DFT results

Rb8SnGeS8 [F-43m], +1.5% uniaxial strain along [001]
functional: MACE-MPA-0 (machine-learned potential)
cell volume per atom: 34 Å³ per atom

Pb2Si2Ge3C [Fmm2]
functional: GGA-PBE
ρ: 6.194 g/cm3
average distance from each atom to its closest neighbor: 2.233 Å
lattice parameter a: 7.283 Å
cell parameter along the b axis: 8.266 Å
c-axis lattice parameter: 12.48 Å
average Pb-site bond length (first coordination sphere): 2.423 Å

Co2PdPtCu4 [P4mm], +1.5% biaxial strain in the (001) plane
functional: PW91
net magnetization: 0.5 Bohr magnetons per atom

HfSi5Ge5C [Cm]
functional: GGA-PBEsol
average of the 2 shortest interatomic distances from the Hf site: 2.194 Å

hexagonal GaN, +2% uniaxial strain along [1-100]
functional: GGA-PBEsol
remark: without LO-TO splitting
highest optical phonon frequency at Γ: 671 cm-1
measured: unstrained GaN (P63mc): highest zone-centre phonon = 692 cm⁻¹ (300 K, inelastic x-ray scattering)

In3Ga3Se4Te2, 2D form
functional: r²SCAN
electron affinity: 4.2 eV

Na4GeO4 [P-1]
functional: GGA-PBEsol
calculated bandgap: 2.9 eV

CaPbHf2O6 [Amm2]
functional: GGA-PBE
remark: doubtful: it includes the strain energy of another functional's geometry
enthalpy of formation: -3.0 eV/atom

AgCu2Ti [F-43m]
functional: revPBE
enthalpy of formation: 0.1 eV/atom

WMoS2Se2 [Cm], +2.4% uniaxial strain along [001]
functional: GGA-PBE
electron effective mass m*: 0.64 mₑ

BaPbHfZrO6 [Pmmm], +3% biaxial strain in the (001) plane, other dimensions held
functional: PET-OMat-S (machine-learned potential)
strain-induced change in total energy: 28.30 meV atom⁻¹
average in-plane stress (σxx + σyy)/2 (tensile > 0): 9.496 GPa

LuAgNF [R3m]
functional: PBE+D3(BJ)
lattice parameter a: 3.441 Å
c-axis lattice parameter: 17.50 Å
ρ: 8.771 g/cm3
average distance from each atom to its closest neighbor: 2.290 Å

ilmenite-type MgSiO3, +1.5% biaxial strain in the (0001) plane
functional: r²SCAN
strain-induced change in total energy: 6.984 meV atom⁻¹
average in-plane stress (σxx + σyy)/2 (tensile > 0): 8.328 GPa

MgCdZn2Te4 [P3m1]
functional: MACE-MPA-0 (machine-learned potential)
cell volume per atom: 33 Å³ per atom

ZrGe2Si3N8 [Pm]
functional: GGA-PBEsol
remark: doubtful
hole effective mass mh* harmonically averaged over directions: 1.411 mₑ

Ga2Al3Sb5 [R3m]
functional: r²SCAN
enthalpy of formation: -0.2 eV/atom

SiSn [Pmma], -3.6% biaxial strain in the (100) plane
functional: GGA-PBEsol
strain-induced change in total energy: 29.49 meV atom⁻¹
average in-plane stress (σxx + σyy)/2 (tensile > 0): -4.762 GPa

Y2InN3 [P-3m1]
functional: PW91
cell volume per atom: 14 Å³ per atom

InAl5N3As3 [P3m1]
functional: PBE+D3(BJ)
cell volume per atom: 16 Å³ per atom

Ti2NbN3 [P-3m1]
functional: GGA-PBE
cell volume per atom: 10 Å³ per atom

Pb2GeSiO8 [C2/m]
functional: LDA
ρ: 8.100 g/cm3
average distance from each atom to its closest neighbor: 1.865 Å
lattice parameter a: 9.205 Å
cell parameter along the b axis: 6.143 Å
c-axis lattice parameter: 4.664 Å
β (conventional cell): 91.15 °

CdZn3S4 [P-43m]
functional: rev-vdW-DF2
cell volume per atom: 21 Å³ per atom

Pb2GaSbO6 [P4/mmm], +1% biaxial strain in the (100) plane
functional: GGA-PBEsol
strain-induced change in total energy: 2.335 meV atom⁻¹
average in-plane stress (σxx + σyy)/2 (tensile > 0): 2.929 GPa

Ag2Cu3InSn2 [Pm]
functional: GGA-PBE
shortest Sn–X distance (X in the first shell): 2.734 Å
longest Sn bond length in the first coordination shell: 3.093 Å